Calculated properties

Crystal & Symmetry & System & Method & Remark & E_form [eV/atom] & observed \\
\hline
Sb2Te3 & R-3m & - & r²SCAN+rVV10 & doubtful: it includes the strain energy of another functional's geometry & -0.1 & formation enthalpy = -58.9 kJ/mol, or -0.122 eV per atom (at 298 K, by electromotive force measurements) \\
Mg2Zn3CdO6 & Cm & - & DFT-PBEsol & - & -1.8 & - \\
Cs2CdSe2O6 & R-3m & - & rSCAN & doubtful: it includes the strain energy of another functional's geometry & -1.4 & - \\
β-quartz GeO2 & P6222 & - & SevenNet-0 (machine-learned potential) & - & -1.6 & GeO2 (phase not stated): formation enthalpy = -580 kJ/mol (298 K) \\
ZrSnSeS3 & - & sheet & DFT (LDA) & - & -0.9 & - \\
YInGa2Al2N6 & P1 & - & DFT (LDA) & doubtful: it includes the strain energy of another functional's geometry & -1.1 & - \\
LaPt5 & P6/mmm & - & DFT-PBEsol & - & -0.7 & - \\
Pb4Hf2TiSnO12 & Imm2 & - & DFT-PBE & - & -2.2 & - \\
CuInSeS & Cc & - & DFT-r2SCAN & - & -0.6 & - \\
ordered InSe0.5S0.5 & P-3m1 & 2D sheet, 1 layer & rSCAN & doubtful: it includes the strain energy of another functional's geometry & -0.7 & - \\
FeCoO2 & P4/mmm & - & DFT-PBEsol & not the ground state & -0.8 & - \\
AuCuSn2 & P3m1 & - & DFT-PBE & - & 0.0 & - \\
ordered ZnS0.5Se0.5 & Pmc2_1 & - & DFT-r2SCAN & doubtful: it includes the strain energy of another functional's geometry & -0.9 & - \\
W2Mo2Se7Te & Pm & 2D sheet, 1 layer & PBE+D3(BJ) & - & -0.5 & - \\
PbCdTe2 & R-3m & - & DFT-PBE & - & -0.3 & - \\
Mg2ZnCd3O6 & Cm & - & SevenNet-l3i5 (machine-learned potential) & - & -1.6 & - \\